Simulation summary

cubic Ca3TlO (Pm-3m) by r²SCAN -> maximum local magnetic moment 0.16 μ_B, volume magnetization μ_0M 0.05 T, abs((N_↑ − N_↓)/(N_↑ + N_↓)) at E_F 7 %, magnetic energy difference ΔE = E_other − E_FM (lowest-energy other order) 19 meV per magnetic atom
hexagonal KZnSn (P6_3/mmc) by r²SCAN+rVV10 -> maximum local magnetic moment 0.12 μ_B, volume magnetization μ_0M 0.07 T, abs((N_↑ − N_↓)/(N_↑ + N_↓)) at E_F 45 %, magnetic energy difference ΔE = E_other − E_FM (lowest-energy other order) 16 meV per magnetic atom
MnFeAs (F-43m) by GGA-PBE -> maximum local magnetic moment 2.52 μ_B, volume magnetization μ_0M 0.56 T, abs((N_↑ − N_↓)/(N_↑ + N_↓)) at E_F 100 %, magnetic energy difference ΔE = E_other − E_FM (lowest-energy other order) 2 meV per magnetic atom [experiment: MnFeAs (tetragonal, P4/nmm): ordered moment 3.6 μB (for Mn, 290 K)]
tetragonal ThIrSi (P4/nmm) by r²SCAN -> maximum local magnetic moment 0.30 μ_B, volume magnetization μ_0M 0.18 T, abs((N_↑ − N_↓)/(N_↑ + N_↓)) at E_F 5 %, magnetic energy difference ΔE = E_other − E_FM (lowest-energy other order) 14 meV per magnetic atom
rhombohedral Sc2Cr4InGa (R-3m) by r²SCAN+rVV10 -> maximum local magnetic moment 3.65 μ_B, volume magnetization μ_0M 0.00 T, magnetic energy difference ΔE = E_other − E_FM (lowest-energy other order) -685 meV per magnetic atom
ZrBrCl2 (Cmcm) by r²SCAN+D4 -> maximum local magnetic moment 0.14 μ_B, volume magnetization μ_0M 0.00 T, magnetic energy difference ΔE = E_other − E_FM (lowest-energy other order) -10 meV per magnetic atom
orthorhombic Zr3Co (Cmcm) by r²SCAN -> maximum local magnetic moment 0.86 μ_B, volume magnetization μ_0M 0.00 T, abs((N_↑ − N_↓)/(N_↑ + N_↓)) at E_F 0.0 %, magnetic energy difference ΔE = E_other − E_FM (lowest-energy other order) -14 meV per magnetic atom
Mn3SnH (Pm-3m) by r²SCAN -> maximum local magnetic moment 3.18 μ_B, volume magnetization μ_0M 0.00 T, abs((N_↑ − N_↓)/(N_↑ + N_↓)) at E_F 0.0 %, magnetic energy difference ΔE = E_other − E_FM (lowest-energy other order) -91 meV per magnetic atom
Zr2NbIn (P4/mmm) by r²SCAN+rVV10 (remark: the magnetic order is undecided) -> maximum local magnetic moment 0.42 μ_B, volume magnetization μ_0M 0.11 T, abs((N_↑ − N_↓)/(N_↑ + N_↓)) at E_F 14 %, magnetic energy difference ΔE = E_other − E_FM (lowest-energy other order) 1 meV per magnetic atom
trigonal BaMn2Bi2 (P-3m1) by r²SCAN -> maximum local magnetic moment 4.37 μ_B, volume magnetization μ_0M 0.00 T, magnetic energy difference ΔE = E_other − E_FM (lowest-energy other order) -173 meV per magnetic atom [experiment: BaMn2Bi2 (I4/mmm): ordered moment 3.83 μB (for Mn, at 4 K, by neutron diffraction, on a single crystal)]
cubic La3Sn (Pm-3m) by r²SCAN -> maximum local magnetic moment 0.18 μ_B, volume magnetization μ_0M 0.08 T, abs((N_↑ − N_↓)/(N_↑ + N_↓)) at E_F 8 %, magnetic energy difference ΔE = E_other − E_FM (lowest-energy other order) 1 meV per magnetic atom
tetragonal copper manganese arsenide (P4/nmm) by r²SCAN -> maximum local magnetic moment 3.97 μ_B, volume magnetization μ_0M 0.00 T, abs((N_↑ − N_↓)/(N_↑ + N_↓)) at E_F 0.0 %, magnetic energy difference ΔE = E_other − E_FM (lowest-energy other order) -155 meV per magnetic atom [experiment: MnCuAs (tetragonal Cu2Sb type, P4/nmm): ordered moment 3.6 μB (film, for Mn, 300 K, neutron diffraction)]
tetragonal Ba3PbN (P4/mmm) by r²SCAN (remark: the magnetic order is undecided) -> maximum local magnetic moment 0.32 μ_B, volume magnetization μ_0M 0.06 T, abs((N_↑ − N_↓)/(N_↑ + N_↓)) at E_F 71 %, magnetic energy difference ΔE = E_other − E_FM (lowest-energy other order) 0.0 meV per magnetic atom
ilmenite-type NiMnO3 (R-3) by r²SCAN+U -> maximum local magnetic moment 2.57 μ_B, volume magnetization μ_0M 0.25 T, magnetic energy difference ΔE = E_other − E_FM (lowest-energy other order) -62 meV per magnetic atom [experiment: ordered moment 2.2 μB (for Mn, neutron diffraction), saturation magnetisation 0.126 T (ilmenite, 298 K)]
cubic iron mononitride (F-43m) by HSE -> maximum local magnetic moment 3.59 μ_B, volume magnetization μ_0M 0.00 T
cubic La3NiCl3 (Pm-3m) by r²SCAN+rVV10 -> maximum local magnetic moment 0.28 μ_B, volume magnetization μ_0M 0.00 T, abs((N_↑ − N_↓)/(N_↑ + N_↓)) at E_F 0.0 %, magnetic energy difference ΔE = E_other − E_FM (lowest-energy other order) -20.8 meV per magnetic atom